Simulation summary

crystal & symmetry & theory & result & lab value \\
\hline
KInW2O8 & P-3m1 & HSE06 & electronic permittivity 2.74; refractive index 1.66; birefringence 0.032; reflectance below the gap 0.061; electronic polarisability 18.7 Å³ per formula unit & - \\
Ag3SnP7 & P21/m & r2SCAN & electronic permittivity 14.3; ionic permittivity 1.09; refractive index 3.78; birefringence 0.356; reflectance below the gap 0.338; electronic polarisability 43.0 Å³ per formula unit & - \\
Sr4MnTaO8 & Cmmm & HSE06 & electronic permittivity 3.91; refractive index 1.98; birefringence 0.054; reflectance below the gap 0.108; electronic polarisability 23.4 Å³ per formula unit & - \\
rhombohedral lithium indium phosphate & - & HSE06 & electronic permittivity 2.58; refractive index 1.61; birefringence 0.011; reflectance below the gap 0.054; electronic polarisability 20.2 Å³ per formula unit & - \\
Ca2InRuO6 & C2/m & r2SCAN and HSE06 & electronic permittivity 5.06; ionic permittivity 21.2; refractive index 2.25; birefringence 0.044; reflectance below the gap 0.148; electronic polarisability 16.9 Å³ per formula unit & - \\
Ag2Sc2SnS6 & C2/m & r2SCAN & electronic permittivity 7.83; refractive index 2.80; birefringence 0.188; reflectance below the gap 0.224; electronic polarisability 39.1 Å³ per formula unit; highest polar longitudinal frequency 364 cm-1 & - \\
FeOF (iron oxyfluoride) & Pmn21 & r2SCAN+U and HSE06 & electronic permittivity 4.19; ionic permittivity 9.80; refractive index 2.05; birefringence 0.300; reflectance below the gap 0.118; electronic polarisability 4.08 Å³ per formula unit & - \\
GaAlN2 & I-42d & HSE06 & electronic permittivity 4.65; refractive index 2.16; birefringence 0.001; reflectance below the gap 0.134; electronic polarisability 5.71 Å³ per formula unit & Al0.5Ga0.5N (alloy, P63mc): electronic permittivity = 4.4 (film, in the basal plane, infrared ellipsometry) \\